Computed values

indium gallium aluminum oxide In2GaAlO6 [P-6m2, No. 187], +2.4% isotropic strain within the (0001) plane by GGA-PBEsol → volume per atom 11.5 Å3/atom
titanium tantalum nitride TiTaN2 [P-3m1, No. 164] by GGA-PBEsol → volume per atom 10.2 Å3/atom
cadmium mercury zinc sulfide CdHgZn2S4 [Cm, No. 8], P = 1.5 GPa by r2SCAN meta-GGA → volume per atom 22.0 Å3/atom
InScN2 [P-4m2] by GGA-PBEsol → volume per atom 14.8 Å3/atom
Hf2ZrNbO8 [P2] by MACE-MPA-0 (machine-learned potential) → volume per atom 14.2 Å3/atom
intermetallic FeCo2Ni [P-6m2, No. 187] by PET-OMat-S (machine-learned potential) → volume per atom 10.8 Å3/atom
zirconium tin telluride ZrSnTe4 [P2/m, No. 10] by PBE+D3(BJ) → volume per atom 30.5 Å3/atom
yttrium scandium indium nitride Y2Sc3InN6 [Cm, No. 8] by SevenNet-0 (machine-learned potential) → volume per atom 12.9 Å3/atom
sphalerite zinc telluride, +2.25% isotropic strain within the (001) plane by PBE+D3 → volume per atom 29.8 Å3/atom [lab value: unstrained ZnTe (F-43m): volume = 28.08 Å³/atom (diffraction)]
ordered Ga0.5Al0.5P [P-4m2, No. 115] by GGA-PBEsol → volume per atom 20.3 Å3/atom
GaB3N2As2 [Pmm2, No. 25], P = 4 GPa by DFT-LDA → volume per atom 12.3 Å3/atom
spinel magnesium scandium sulfide, Fd-3m symmetry before optimization by PET-OMat-S (machine-learned potential) → volume per atom 21.9 Å3/atom [lab value: volume = 21.43 Å³/atom (diffraction)]